Computed values

As measured, unstrained CaMgC2O6 (R-3) has a volume of 10.65 Å³/atom (diffraction). Within r2SCAN meta-GGA, dolomite CaMgC2O6 (R-3) (ε_[0001] = +1.5%, uniaxial) is found to have a volume of 10.7 Å³/atom.
CdCuGe2P4 (I-4) was studied in r2SCAN meta-GGA, where its volume equals 20.5 Å³/atom.
Within DFT (PBEsol), the Zr-Ni-Cu compound ZrNi2Cu (P4/mmm) is found to have a volume of 13.4 Å³/atom.
When Li2BaSiO4 (P63cm) is measured, the volume is 12.55 Å³/atom (298 K, diffraction). Li2BaSiO4 (I-42m) was studied in rigid-ion Morse (force field), where its volume equals 12.4 Å³/atom.
magnesium indium oxide (Mg2In2O5) (R3m) (ε_[0001] = +1.5%, uniaxial) was studied in DFT (PBEsol), where its volume equals 13.1 Å³/atom.
Within AM05, Ag2SiS3 (Cc) is found to have a volume of 20.9 Å³/atom.
nickel copper telluride (NiCuTe) (F-43m) (-1% biaxial strain parallel to (001)) was studied in PET-OMat-S (machine-learned potential), where its volume equals 16.8 Å³/atom.
Within r2SCAN meta-GGA, PbFCl-type LaSeF (P4/nmm) is found to have a volume of 20.6 Å³/atom.
ordered Cd0.6Hg0.4S (I-4m2) was studied in Stillinger-Weber (force field), where its volume equals 25.0 Å³/atom.
the K-Li-Bi compound KLi2Bi (Pmmn) was studied in DFT (PBEsol), where its volume equals 28.2 Å³/atom.
ordered ZnW0.5Mo0.5N2 (P-6m2) was studied in MACE-MPA-0 (machine-learned potential), where its volume equals 10.2 Å³/atom.
ZrW2S2Se4 (P-3m1) was studied in rVV10, where its volume equals 21.7 Å³/atom.